Calculated properties

DFT-r2SCAN run on O16 Sn7 Ti1 (space group Immm, orthorhombic), (010)-oriented surface finished: VBM depth below vacuum = 7.7 eV
DFT-r2SCAN run on Al1 As4 Ga1 Hg1 Si1 (space group P-421m, tetragonal), (102)-oriented surface finished: VBM depth below vacuum = 5.4 eV
r²SCAN+rVV10 run on Te1 Zn1, (110)-oriented surface finished: VBM depth below vacuum = 5.4 eV; vs experiment: ionisation energy 5.76 eV ((110) face)
DFT-r2SCAN run on LaGaGeO5 (space group Pbam), (021) surface finished: VBM depth below vacuum = 7.0 eV
r²SCAN+rVV10 run on In1 P1 Si2 (space group P21, monoclinic), (100)-oriented surface finished: VBM depth below vacuum = 5.2 eV
DFT-r2SCAN run on Co1 Ge1 Ni1 Sb1 Zr2 (space group R3m, rhombohedral), (11-20)-oriented surface, non-spin-polarized finished: VBM depth below vacuum = 4.0 eV
r²SCAN+rVV10 run on Cl1 F6 Sb1 (space group C2/m, monoclinic), (11-1)-oriented surface finished: VBM depth below vacuum = 9.3 eV
DFT-r2SCAN run on In3 La1 S6 (space group P21/m, monoclinic), (10-1)-oriented surface finished: VBM depth below vacuum = 6.2 eV